La4Cu2WO8Se2 (Ccce, No. 68) by r2SCAN meta-GGA => volume 16.5 Å³ per atom
BaSrMgWO6 (F-43m) by r2SCAN meta-GGA => density 6.83 g/cm³, energy above competing phases 10 meV/atom, cohesive energy 6.05 eV/atom
MgBeGeO4 (Pnma, No. 62) by r2SCANh => calculated least direct gap 6.05 eV, calculated band gap with spin-orbit coupling 6.05 eV, density 4.42 g/cm³, energy above competing phases 23 meV/atom
kesterite-type Cu2CdSnS4 (100) surface by the study of adsorption in HSE06+D4 (starting from r2SCAN+rVV10's structures) => adsorption energy of O by HSE06+D4 0.71 eV, adsorption energy of S by HSE06+D4 -0.95 eV, adsorption energy of O less that of S by HSE06+D4 1.66 eV
Ir2Pt2Cu (P-3m1) by r2SCAN meta-GGA => volume 14.2 Å³ per atom
BaScON (P4/nmm, No. 129) by r2SCAN meta-GGA => calculated least direct gap 1.29 eV
Sr2LaAlO5 (Fmmm, No. 69) by r2SCAN+U, at the ground state's structure => estimated depth of Ce³⁺'s 5d level below the conduction band 0.50 eV
K2Zn3Bi3 (P6_3/mcm, No. 193) by r2SCAN+rVV10 => formation energy -0.09 eV per atom
ordered In0.5Ga0.5S (010) surface (Pmn2_1, No. 31) by r2SCAN+rVV10 => surface energy 0.55 J/m²
Ti3Os5Ge2 (312) surface (I4/m, No. 87) by r2SCAN meta-GGA => surface energy 2.66 J/m²
ZnTiN2 (P-4m2), (113) surface by r2SCAN meta-GGA => surface energy 1.94 J/m²
BeZnP4 (P4_3, No. 78) by r2SCAN meta-GGA => shear modulus 55 GPa, Young's modulus 135 GPa
GeSi4Cl2 (P-3m1, No. 164) by the study of doping limits (r2SCAN+rVV10, against HSE06's band edges) => p-type doping limit above the valence-band top -1.00 eV, n-type doping limit below the conduction-band bottom -0.31 eV
BaSrBe4N4 (P4/nbm, No. 125) by r2SCAN+rVV10 => net magnetic moment 0.00 μB per atom
MgZnGeSeBrCl3 (P3m1, No. 156), S incorporated on the Cl sublattice by r2SCAN+rVV10, against HSE06's band edges (remark: relaxed again to a c axis 6% shorter than its try's) => defect's acceptor level, above the valence-band top 0.55 eV, defect's deepest level, from the nearer band edge 0.55 eV
NaZr4Al3C5Sb2 (P-6m2, No. 187) by r2SCAN meta-GGA => density 5.56 g/cm³, energy above competing phases 55 meV/atom, cohesive energy 5.83 eV/atom, states at Fermi level 0.32 per eV per atom
LiSr2CuAs2 (P-6m2), (11-24) surface by r2SCAN+rVV10 => surface energy 0.94 J/m²
GaAlSe3 (Cc) by HSE06 hybrid DFT => calculated least direct gap 2.43 eV
MgPdTeO6 (Pnc2, No. 30) by r2SCAN meta-GGA => density 6.13 g/cm³, energy above competing phases 38 meV/atom, cohesive energy 4.10 eV/atom
CrAl2C2 (C2, No. 5) by r2SCAN meta-GGA => calculated band gap 0.00 eV
MgPtGa2 (Cmcm, No. 63) by r2SCAN meta-GGA => volume 17.0 Å³ per atom
Zr5Hg2Pb2C2N2 (P-3m1, No. 164) by r2SCAN meta-GGA => density 9.58 g/cm³, cohesive energy 5.60 eV/atom, states at Fermi level 0.32 per eV per atom
SrLaCuS3 (Pnma, No. 62) by HSE06 hybrid DFT => calculated least direct gap 2.39 eV, calculated band gap with spin-orbit coupling 2.39 eV [experiment: SrLaCuS3 (alloy, Pnma): band gap = 1.86 eV (diffuse reflectance)]
Sr3Ir8Ge7Si (Amm2, No. 38) by r2SCAN meta-GGA => calculated band gap 0.00 eV
Ca3GdPd11AuO16 (Cm, No. 8) by r2SCAN meta-GGA => formation energy -1.35 eV per atom
NH4In4I5 (P-4, No. 81) by r2SCAN meta-GGA => bulk modulus 12 GPa
MgInSbTe (Pmn2_1, No. 31) by r2SCAN+rVV10 => density 4.72 g/cm³, energy above competing phases 51 meV/atom, cohesive energy 3.00 eV/atom
ZrSn2O4 (P2_1/c, No. 14) by HSE06 hybrid DFT => calculated band gap 1.36 eV
NaYGaSbO6 (Pc, No. 7) by r2SCAN+rVV10 => shear modulus 86 GPa, Young's modulus 221 GPa
GaAs3O9 (P2_1/c, No. 14) by r2SCAN meta-GGA => formation energy -1.38 eV per atom
ScTiNiSi2 (Pmmn, No. 59) by r2SCAN meta-GGA => bulk modulus 145 GPa
Zn3Ta2O8 (C2/c) by r2SCAN meta-GGA => shear modulus 46 GPa, Young's modulus 123 GPa